PET-OMat-S (machine-learned potential) gives MnFePd3Co3 in #10 a mean atomic volume of 13.1 A^3/atom.

DFT (PBEsol) predicts that tetragonal SrRuO3 in #140 (under biaxial strain of -0.5% in the (001) plane) has a mean atomic volume of 11.8 A^3/atom. In experiments on unstrained SrRuO3 (Pnma), the volume is 12.08 Å³/atom (diffraction).

r2SCAN meta-GGA gives Cu2In3 in #12 (at 2.5 GPa) a mean atomic volume of 18.7 A^3/atom.

PET-MAD-S 1.6 (machine-learned potential) predicts that Zn5S2Se2Te in #119 (under uniaxial strain of +3% in the [001] direction) has a mean atomic volume of 22.7 A^3/atom.

PET-MAD-S 1.6 (machine-learned potential) gives VW2Ge3Si3 in #8 a mean atomic volume of 13.9 A^3/atom.

PET-OMat-S+D3(BJ) (machine-learned potential) gives HfMoO5 in #6 a mean atomic volume of 13.6 A^3/atom.

DFT-LDA gives TiVO4 in #119 (under biaxial strain of +3.6% in the (001) plane) a mean atomic volume of 10.8 A^3/atom.

GFN1-xTB (tight binding) predicts that In2Ga2N3As in #25 (under biaxial strain of +1% in the (100) plane) has a mean atomic volume of 17.0 A^3/atom.

PET-OMat-S (machine-learned potential) gives Mg4P2Se in #123 a mean atomic volume of 21.8 A^3/atom.

r2SCAN meta-GGA gives CaMg2N2 in P-3m1 a mean atomic volume of 13.1 A^3/atom.

LAK gives NiAs-type TiS (under uniaxial strain of -1.5% in the [11-20] direction) a mean atomic volume of 15.2 A^3/atom. Experimentally, unstrained TiS (P63/mmc) has a volume of 15.18 Å³/atom (diffraction).

PET-MAD-S 1.6 (machine-learned potential) predicts that Sc2InAl2N5 in R-3m (+4.5% biaxial strain in the (0001) plane) has a mean atomic volume of 11.1 A^3/atom.

r2SCAN meta-GGA gives C15 YIr2 (under biaxial strain of -1.5% in the (001) plane) a mean atomic volume of 17.6 A^3/atom. Experimentally, unstrained YIr2 (Fd-3m) has a volume of 17.58 Å³/atom (diffraction).

PET-OMAD-S (machine-learned potential) gives Ge3Si3N8 in #174 (under biaxial strain of -1.2% in the (0001) plane) a mean atomic volume of 11.2 A^3/atom.

DFT (PBE) predicts that hexagonal FeSe has a mean atomic volume of 16.0 A^3/atom. In experiments on it, the volume is 17.02 Å³/atom (diffraction).

DFT (PBE) gives Ti2HfMoC4 in #10 (under uniaxial strain of +3.6% in the [001] direction) a mean atomic volume of 11.0 A^3/atom.

GFN1-xTB (tight binding) gives Ti3CN2 in #71 (under biaxial strain of -2.4% in the (010) plane) a mean atomic volume of 9.2 A^3/atom.

DFT (PBEsol) predicts that insoluble anhydrite (CaSO4) has a mean atomic volume of 12.6 A^3/atom. In the lab, it shows a volume of 12.73 Å³/atom (diffraction).

DFT (PBEsol) predicts that beta-Zn2V2O7 has a mean atomic volume of 12.0 A^3/atom. Measurements on it find a volume of 12.71 Å³/atom (diffraction).

r2SCAN+SOC predicts that rock-salt TiN in Fm-3m has a mean atomic volume of 9.5 A^3/atom. Experimentally, it has a volume of 9.49 Å³/atom (diffraction).

PET-OMAD-S (machine-learned potential) predicts that Nb5CN4 in #166 has a mean atomic volume of 10.6 A^3/atom.

r2SCAN meta-GGA predicts that Li2BiNbO6 in #148 has a mean atomic volume of 11.2 A^3/atom.

DFT (PBEsol) gives InB2N2P in #8 a mean atomic volume of 15.0 A^3/atom.

r2SCAN+D3(BJ) predicts that 2H-SnS2 in P-3m1 (+2% biaxial strain in the (0001) plane) has a mean atomic volume of 23.5 A^3/atom.

PET-MAD-S 1.6+D3(BJ) (machine-learned potential) gives LiOH in #129 (under uniaxial strain of -2.4% in the [110] direction) a mean atomic volume of 8.2 A^3/atom. Experimentally, unstrained LiOH (P4/nmm) has a volume of 9.08 Å³/atom (diffraction).

DFT (PBEsol) predicts that L12 ScPt3 has a mean atomic volume of 15.4 A^3/atom. Measurements on ScPt3 (Pm-3m) find a volume of 15.45 Å³/atom (diffraction).

DFT (PBEsol) gives NaLaTi2O6 in #121 (under uniaxial strain of -2.25% in the [001] direction) a mean atomic volume of 11.3 A^3/atom.

DFT (PBE) predicts that high-temperature clinoenstatite (MgSiO3) (under biaxial strain of -0.75% in the (001) plane) has a mean atomic volume of 11.1 A^3/atom. As measured, unstrained MgSiO3 (Pbca) has a volume of 10.39 Å³/atom (diffraction).

MACE-MPA-0 (machine-learned potential) predicts that Re3Ir in #139 (under biaxial strain of +1% in the (001) plane) has a mean atomic volume of 15.0 A^3/atom.

PET-OMAD-S (machine-learned potential) gives B2 VRu in Pm-3m a mean atomic volume of 13.1 A^3/atom. When VRu (Pm-3m) is measured, the volume is 13.37 Å³/atom (diffraction).

MACE-MPA-0 (machine-learned potential) predicts that Mn2NiCo in #12 (at 7.5 GPa) has a mean atomic volume of 10.6 A^3/atom.

SevenNet-0 (machine-learned potential) gives Sn2ZrTiO6 in #38 (under biaxial strain of -0.75% in the (001) plane) a mean atomic volume of 14.3 A^3/atom.